When V$_{10}$RuPd$_{4}$ (space group P4$_{2}$/mnm) is calculated with PBE, the lattice constant a is 9.414 Å and the lattice constant c is 4.770 Å.
When Fe$_{3}$Sn (space group Pm-3m) is calculated with LDA, the volume is 13 Å³ per atom. Experiment gives Fe3Sn (P63/mmc) a volume of 13.98 Å³/atom (diffraction).
We ran PBEsol on scandium monogermanide (ScGe) (space group Cmcm) (+0.5% biaxial strain in the (100) plane) and found that its lattice constant a is 3.956 Å, its lattice constant b is 10.06 Å, its lattice constant c is 3.761 Å, its density is 5.219 g/cm³, its mean distance to the nearest neighbour is 2.679 Å and its shortest distance from Sc to its first shell of neighbours is 2.750 Å. As measured, ScGe (Cmcm) has a = 4.007, b = 10.06, c = 3.762 Å (powder, diffraction, on the paper's own axes).
When ordered In$_{0.25}$Al$_{0.75}$As$_{0.25}$P$_{0.75}$ (space group Cm) is calculated with r²SCAN, the volume is 22 Å³ per atom.
We ran GW (G₀W₀@PBE) on 2H-tungsten(IV) selenide (remark: doubtful) and found that its computed band gap is 1.4 eV. In experiments on WSe2 (P63/mmc), the band gap is 1.21 eV (indirect, bulk).
When ordered GaTe$_{0.25}$Se$_{0.75}$ (space group P-3m1) (P-3m1 order with 17% unlike pairs) is calculated with PET-OMAD-S+D3(BJ) (machine-learned potential), the lowest optical phonon at the zone centre (negative if imaginary) is 14.60 cm⁻¹.
When SnSi$_{5}$C$_{6}$ (space group P3m1) is calculated with PET-OMat-S (machine-learned potential), the formation energy is 0.0 eV per atom.
When BeGa$_{2}$O$_{4}$ (space group P2$_{1}$/m) (+3.6% biaxial strain in the (001) plane) is calculated with PBE, the lattice constant a is 8.120 Å, the lattice constant b is 3.150 Å, the lattice constant c is 7.702 Å, the density is 4.187 g/cm³, the mean distance to the nearest neighbour is 1.764 Å and the shortest distance from Ga to its first shell of neighbours is 1.835 Å.
We ran PBEsol on ThCu2Ge2 (space group I4/mmm) (on the lattice of ThPt2Ge2) and found that its computed band gap is 0.0 eV.
When B2 TiZn (space group Pm-3m) (-1.6% biaxial strain in the (001) plane) is calculated with PBEsol, the density is 6.370 g/cm³, the mean distance to the nearest neighbour is 2.677 Å, the shortest distance from Zn to its first shell of neighbours is 2.677 Å and the longest distance from Zn to its first shell of neighbours is 2.677 Å.
When BaSrPdO$_{3}$ (space group Imm2) is calculated with PBE, the hole mass (harmonic mean over directions) is 2.101 m_e.
We ran r²SCAN on ordered InP$_{0.25}$As$_{0.75}$ (space group P3m1) (remark: doubtful: the gap is so narrow that the bands may be crossed or inverted) and found that its computed band gap is 0.1 eV.
When 1T-platinum(IV) selenide (space group P-3m1) (at 1 GPa) is calculated with PBE+D3(BJ), the lattice constant a is 3.765 Å, the lattice constant c is 4.758 Å, the density is 10.04 g/cm³, the mean distance to the nearest neighbour is 2.522 Å, the shortest distance from Se to its first shell of neighbours is 2.522 Å and the longest distance from Se to its first shell of neighbours is 2.522 Å. Measurements on PtSe2 (P-3m1) at ambient pressure find a density of 9.53 g/cm³. Measurements on PtSe2 (trigonal, C6, P-3m1) at ambient pressure find a = 3.724, c = 5.062 Å.
When yttrium sesquioxide (Y$_{2}$O$_{3}$) (space group P2$_{1}$/m) (+0.75% biaxial strain in the (010) plane) is calculated with PBE0@PBE, the computed band gap is 5.3 eV. Experiment gives unstrained Y2O3 (Ia-3) a band gap of 5.5 eV.
We ran PBE on LiHfZr$_{2}$ (space group Pmm2) (at 6 GPa) and found that its density of states within about 0.2 eV of the Fermi level is 1.125 states/eV per atom and its mean Fermi velocity is 2.656 10⁵ m/s.
When Cd$_{2}$SbPTe$_{6}$ (space group Cm) is calculated with PBE+D3(BJ), the volume is 29 Å³ per atom.
When ErSbO$_{4}$ (space group I-4m2) is calculated with PET-OMat-S (machine-learned potential) (remark: without LO-TO splitting), the highest zone-center phonon is 665 cm⁻¹.
When L12 Mg$_{3}$In (space group Pm-3m) is calculated with PBE, the density of states within about 0.2 eV of the Fermi level is 0.401 states/eV per atom and the mean Fermi velocity is 10.58 10⁵ m/s.
We ran PET-OMat-S+D3(BJ) (machine-learned potential) on HfNBr (space group Pmmn) (at 8 GPa) and found that its volume is 18 Å³ per atom. In the lab, HfNBr (Pmmn) at ambient pressure shows a volume of 21.12 Å³/atom (diffraction).
When gadolinium copper oxide (Gd$_{2}$CuO$_{4}$) (space group I4/mmm) (-1% uniaxial strain along [001]) is calculated with PBE, the magnetic moment is 2.0 μB per atom.
When ordered GaP$_{0.5}$Sb$_{0.5}$ (space group P-4m2) (on the lattice of In2PSb) is calculated with PBE (remark: doubtful), the shear modulus (Hill average) is 23.33 GPa, the Young's modulus (Hill average) is 47.21 GPa, the elastic constant C11 is 48.87 GPa, the elastic constant C12 is -2.10 GPa, the elastic constant C13 is 1.25 GPa and the elastic constant C33 is 46.64 GPa.
When ordered PbGe$_{0.5}$Si$_{2.5}$ (space group Cm) (on the lattice of Sn2GeSi5) is calculated with PET-MAD-S 1.6 (machine-learned potential), the lowest optical phonon at the zone centre (negative if imaginary) is 42.40 cm⁻¹.
When Zn5SSe2Te2 (space group R3m) is calculated with PBEsol (remark: without LO-TO splitting), the highest zone-center phonon is 307 cm⁻¹.
We ran LDA on SrTiO$_{2}$Se (space group Pmm2) (at 7.5 GPa) and found that its volume is 15 Å³ per atom.